Calculated properties

Within LAK, chromium boride (Cr5B3) (I4/mcm, No. 140) is found to have a spin magnetic moment μS on the chromium atom of 1.90 Bohr magnetons.
Within GGA-PBE, RbTiO(PO4) (Pna21, No. 33) is found to have a rigidity modulus μ of the isotropic aggregate of 47.1 GPa, an isotropic Young's modulus of 118 GPa, an isotropic transverse contraction ratio of 0.247, a C11 of 141 GPa, a C12 of 40.5 GPa and a C13 of 44.3 GPa.
Within BLYP, thallium cadmium tin selenide (Tl2CdSnSe4) (I-42m, No. 121) is found to have a formation energy per atom of -0.47 eV/atom.
ruthenium oxide (RuO2) (Pa-3, No. 205) was studied in r²SCAN0 (remark: in its own antiferromagnetic order), where its magnetic moment equals 0.00 μB per atom.
Within AM05, lithium barium gallium selenide (LiBa4Ga5Se12) (P-421c, No. 114) is found to have a formation energy per atom of -1.22 eV/atom.
Measurements on ScCu (Pm-3m) find a volume of 17.26 Å³/atom (diffraction). Within r²SCAN+D3, CsCl-type ScCu is found to have an average volume per atom of 16.6 Å^3/atom.
As measured, HgTe (F-43m) has a C44 of 20.4 GPa (single crystal, 290 K). Within revTPSS, zinc-blende HgTe is found to have a C33 of 47.2 GPa, a C44 of 19.3 GPa and a C66 of 19.3 GPa.
B6P (R-3m, No. 166) was studied in optB88-vdW, where its average volume per atom equals 8.8 Å^3/atom.
Within r²SCAN, cementite-type Pd3Si is found to have an average volume per atom of 14.5 Å^3/atom.
lutetium silicide (Lu5Si3) (P63/mcm, No. 193) was studied in LAK, where its formation energy per atom equals -0.69 eV/atom.
Measurements on Cs2ZnGe3Se8 (P212121) find a = 7.576, b = 12.619, c = 17.654 Å (293 K, diffraction, on the paper's own axes). Within HSEsol, Cs2ZnGe3Se8 (P212121, No. 19) is found to have a unit cell dimension a of 7.563 angstrom, a cell length b of 12.903 angstrom and a lattice parameter c of 17.547 angstrom.
When YFe3 (R-3m) is measured, the ordered moment is 1.77 μB (polycrystal, for Fe, 2 K, mean over Fe sites). intermetallic YFe3 (R-3m, No. 166) was studied in HSE06+D3, where its spin magnetic moment μS on the yttrium atom equals 0.62 Bohr magnetons and its spin magnetic moment μS on the iron atom equals 3.11 Bohr magnetons.
LiBH4 (Pnma, No. 62) was studied in HSE06, where its theoretical minimum vertical gap between the valence and conduction bands equals 8.32 eV.
Within SCAN, intermetallic TaMn2 (P63/mmc, No. 194) is found to have a spin magnetic moment μS on the tantalum atom of 0.01 Bohr magnetons and a spin magnetic moment μS on the manganese atom of 2.53 Bohr magnetons.
Measurements on Zr3Al (Pm-3m) find a Young's modulus of 135 GPa (L1_2). Within BLYP, Zr3Al (Pm-3m) is found to have a rigidity modulus μ of the isotropic aggregate of 48.0 GPa, an isotropic Young's modulus of 123 GPa, an isotropic transverse contraction ratio of 0.278, a C11 of 136 GPa, a C12 of 70.2 GPa and a C13 of 70.2 GPa.
As measured, CeAl2 (Fd-3m) has a volume of 21.74 Å³/atom (diffraction). Within vdW-DF-cx, MgCu2-type CeAl2 is found to have an average volume per atom of 20.6 Å^3/atom.
intermetallic Mn3Sn (P63/mmc, No. 194) was studied in vdW-DF-cx (remark: in its own antiferromagnetic order), where its magnetic moment equals 0.00 μB per atom.
intermetallic HoAu2 (I4/mmm, No. 139) was studied in rVV10, where its formation energy per atom equals -0.90 eV/atom.
orthorhombic Ba2SiO4 (Pnma, No. 62) (on the r2SCAN structure) was studied in HSE06 with spin-orbit coupling, where its theoretical minimum vertical gap between the valence and conduction bands equals 6.42 eV.
Within revTPSS, NaBaP3O9 (P212121, No. 19) is found to have a formation energy per atom of -2.44 eV/atom.
In experiments on Ta (Im-3m), a = 3.298 Å (cI2). Within vdW-DF-cx, Ta (Im-3m) is found to have a unit cell dimension a of 3.283 angstrom.
Within r²SCAN, aluminum iodide (AlI3) (P21/c, No. 14) is found to have a theoretical minimum vertical gap between the valence and conduction bands of 3.60 eV.
Within r²SCAN+D3, YAlO3 (Pnma) is found to have a C33 of 396 GPa, a C44 of 150 GPa and a C66 of 173 GPa.
In the lab, CaBr2 (Pnnm) shows a cohesive energy of 3.76 eV per atom (heats of formation). orthorhombic CaBr2 (on the r2SCAN+rVV10 structure) was studied in AFQMC, where its cohesive energy equals 3.91 eV/atom.
Experiment gives Rb4Ge(P2S6)2 (C2/c) a volume of 27.35 Å³/atom (293 K, diffraction). Within GGA-PBEsol, Rb4Ge(P2S6)2 (C2/c, No. 15) is found to have an average volume per atom of 27.4 Å^3/atom.
Measurements on NiCr2O4 (I41/amd) find a bulk modulus of 183 GPa (powder, 300 K, synchrotron XRD in helium-loaded diamond-anvil cell). Within r²SCAN+U, spinel NiCr2O4 (Fd-3m, No. 227) is found to have a bulk modulus B of 192 GPa.
In experiments on InTe (Fm-3m), a = 6.177 Å (298 K). Within r²SCAN+D3, indium telluride (InTe) (Fm-3m, No. 225) is found to have a unit cell dimension a of 6.188 angstrom.
In the lab, CsGeI3 (R3m) shows a band gap of 1.74 eV (300 K, band-edge photoluminescence peak). CsGeI3 (R3m) (on the r2SCAN+rVV10 structure) was studied in r²SCANh, where its theoretical minimum vertical gap between the valence and conduction bands equals 1.14 eV.
Pb2MnO4 (P-421c) was studied in HSE06, corrected for spin-orbit coupling, where its formation energy per atom equals -1.26 eV/atom.
In experiments on CuAs2O4 (P42/mbc), a = 8.55 Å (trippkeite). Within r²SCAN+D3, trippkeite CuAs2O4 is found to have a unit cell dimension a of 8.568 angstrom and a lattice parameter c of 5.528 angstrom.
Measurements on NbN (Fm-3m) find a bulk modulus of 348 GPa. cubic NbN was studied in OFR2, where its bulk modulus B equals 328 GPa.
Experimentally, AgBr (Fm-3m) has a refractive index of 2.2 (mid-IR optics). Within HSE06+D3, bromargyrite (AgBr) (remark: of the electrons alone, at long wavelengths) is found to have an index of refraction of 2.24 and an optical birefringence of 0.000.